First-principles data

DFT-PBEsol predicts that TaNbO$_5$ (#25) (sheared by +1.2% between the [100] and [010] axes) has an average nearest-neighbor distance of 1.886 Å, a shortest bond length from Nb to its first coordination sphere of 1.800 Å and a maximum first-shell Nb–neighbour separation r$_{max}$ of 2.197 Å. DFT-PBE predicts that demicheleite-(Cl) (BiSCl) (Pnma) (+1% biaxial strain in the (001) plane) has a theoretical band gap of 1.82 eV. Measurements on unstrained BiSCl (Pnma) find a band gap of 1.9 eV (powder). PET-OMat-S (machine-learned potential) gives K$_2$ClBr (#166) (biaxially strained by +2.25% in the (0001) plane) (remark: without LO-TO splitting) a highest-frequency Γ mode without LO–TO splitting of 132 cm^-1. LDA (VWN) predicts that RuPd$_2$Co$_3$Si$_3$ (#38) has a net spin moment of 0.00 Bohr magnetons per atom. PBE+D3(BJ) predicts that NbWS$_3$Te (#25) (+0.8% uniaxial strain parallel to [001]) has a density of electronic states g(E) within roughly 0.4 eV on either side of the Fermi level of 0.461 states/eV per atom, an energy relative to the unstrained structure of 0.691 meV atom⁻¹ and a uniaxial tensile stress (negative in compression) of 0.783 GPa. optB88-vdW predicts that C54 titanium disilicide (#70) has a theoretical band gap of 0.00 eV. When it is measured, the band gap is 0 eV (face-centred orthorhombic, a metal, no gap). DFT-PBEsol gives Pd$_2$Ni$_6$GeSi$_3$ (#6) a theoretical band gap of 0.00 eV. MACE-MPA-0+D3(BJ) (machine-learned potential) gives α-Sr3P2O8 (R-3m) (-1% uniaxial strain along [11-20]) an energy relative to the unstrained structure of 0.461 meV atom⁻¹ and a uniaxial tensile stress (negative in compression) of -1.151 GPa. PET-OMat-S+D3(BJ) (machine-learned potential) predicts that ScTaCl8 (P2) (+2% biaxial strain in the (001) plane) has an energy relative to the unstrained structure of 2.193 meV atom⁻¹ and an avg. in-plane stress (+ = tension) of 0.631 GPa. PBE+D3(BJ) gives Be$_2$BiCl (#156) a theoretical band gap of 0.00 eV. PBE+U predicts that Gd$_2$Pd$_2$Cd (#127) has a net spin moment of 2.99 Bohr magnetons per atom. HSEsol gives BaSrZr$_2$O$_6$ (#160) a theoretical band gap of 4.69 eV. rVV10 predicts that TiTaTe$_4$ (#164) (remark: doubtful: it includes the strain energy of another functional's geometry) has an E$_f$ of -0.41 eV atom⁻¹. DFT-PBE predicts that PdFe (#166) has a density ρ of 9.698 g/cm³, an average nearest-neighbor distance of 2.681 Å, a lattice constant a of 2.716 Å, a cell parameter along the c axis of 13.05 Å and an average nearest-neighbor distance at the 12-coordinate Pd site of 2.699 Å. HSE06@PBE predicts that Hf$_2$SnSiO$_8$ (#119) (biaxially strained by -1.5% in the (001) plane) has a theoretical band gap of 5.13 eV. PBE+D3(BJ) predicts that Ti$_2$CSe$_2$ (#139) (at p = 6 GPa) (remark: doubtful) has a density of electronic states g(E) within roughly 0.2 eV on either side of the Fermi level of 0.377 states/eV per atom. DFT-r2SCAN gives an ultrathin sheet of SnTi$_2$TeS$_2$Se$_3$ a density of electronic states g(E) within roughly 0.2 eV on either side of the Fermi level of 0.225 states/eV per atom. BLYP gives aluminium tantalate (#113) (remark: doubtful: it includes the strain energy of another functional's geometry) an E$_f$ of -3.03 eV atom⁻¹. r²SCAN+D3(BJ) predicts that NbPtTe$_4$ (#10) (at p = 3 GPa) has a maximum first-shell Te–neighbour separation r$_{max}$ of 2.781 Å and a ΔV/V of -6.301 %. DFT-PBEsol predicts that TiNbSi4 (F222) (-1.5% biaxial strain in the (001) plane) has a density of electronic states g(E) within roughly 0.2 eV on either side of the Fermi level of 0.264 states/eV per atom, an energy relative to the unstrained structure of 8.031 meV atom⁻¹ and an avg. in-plane stress (+ = tension) of -6.034 GPa. r²SCAN+D3(BJ) gives Ca$_2$P (#166) a volume per atom of 34.3 A^3/atom. DFT-PBE predicts that rock salt indium(III) nitride has an E$_f$ of 0.32 eV atom⁻¹. As measured, InN (P63mc) has a formation enthalpy of -4.8 kcal/mol (298 K). SevenNet-0 (machine-learned potential) gives Ta2O4S (C2/m) (at 6 GPa) a volume per atom of 20.0 A^3/atom. PBE0@PBE predicts that Mg3Zn5SSe7 (Pm) (+3% biaxial strain in the (010) plane, other dimensions held) has a theoretical band gap of 2.93 eV. DFT-PBEsol gives CdHg$_2$S$_3$ (#8) a volume per atom of 25.3 A^3/atom. DFT-r2SCAN predicts that NaScSe$_2$O$_6$ (#62) (sheared by +2.25% between the [010] and [100] axes) has a stress in shear of -0.053 GPa. PET-MAD-S 1.6 (machine-learned potential) predicts that KSbSe2 (P2/c) (-3% biaxial strain in the (100) plane) has an energy relative to the unstrained structure of 4.974 meV atom⁻¹ and an avg. in-plane stress (+ = tension) of -0.830 GPa. DFT-PBEsol gives Si2GeSn (P-4m2) a volume per atom of 24.1 A^3/atom. PET-OMAD-S (machine-learned potential) gives Ti$_3$C$_2$Ge (#194) (biaxially strained by +1.6% in the (0001) plane) a volume per atom of 12.3 A^3/atom. rSCAN predicts that Si2CGe (R3m) has a density of electronic states g(E) within roughly 0.2 eV on either side of the Fermi level of 0.190 states/eV per atom and an average band velocity magnitude at E$_F$ of 6.307 10⁵ m/s. PET-OMat-S (machine-learned potential) predicts that Lu$_2$ScNb (#25) has a volume per atom of 24.5 A^3/atom. PBE+U predicts that LiFeSO$_4$ (#63) has a volume per atom of 11.3 A^3/atom.